Computed values

At the BEEF-vdW level, monoclinic Cu₆Sn₅ shows a bulk modulus of 70 GPa. Measurements on it find a bulk modulus of 84.4 GPa (ultrasonic pulse-echo).
At the G0W0@r²SCAN level, Er₂CdS₄ (Fd3̄m, no. 227) (at the r2SCAN geometry) (remark: 4f levels left out) shows a calculated band gap of 2.71 eV. Experiment gives it an optical gap of 1.8 eV (spinel, approximate, optical absorption).
According to PBE0, zinc-blende boron monophosphide (F4̄3m, no. 216) has a lattice constant a of 4.524 Å. When it is measured, a = 4.538 Å (sphalerite, 298 K, low-temperature form).
At the r²SCAN0 level, Na₂CdSnS₄ (C2, no. 5) shows a calculated least direct gap of 4.04 eV.
According to r²SCAN0, indium monoantimonide has a bulk modulus of 50 GPa. Experiment gives InSb (F-43m) a bulk modulus of 47 GPa (zincblende).
At the r²SCAN+D3 level, M'-type yttrium orthotantalate shows a lattice constant a of 5.105 Å, a lattice constant b of 5.430 Å, a lattice constant c of 5.294 Å and a cell angle β of 96.45 degrees. In the lab, it shows a = 5.109, c = 5.296 Å (powder, synchrotron X-ray diffraction, on the paper's own axes).
At the B3LYP level, Bi₆Cu₃S₁₀I (Pnma, no. 62) (remark: it relaxed far from the starting structure) shows a lattice constant a of 18.439 Å, a lattice constant b of 4.108 Å and a lattice constant c of 28.104 Å. Measurements on it find a = 17.476, b = 4.008, c = 27.391 Å (296 K, diffraction, on the paper's own axes).
According to rVV10, Be₃Mn₄Si₃O₁₂S (P4̄3n, no. 218) has an energy of formation of -2.36 eV/atom.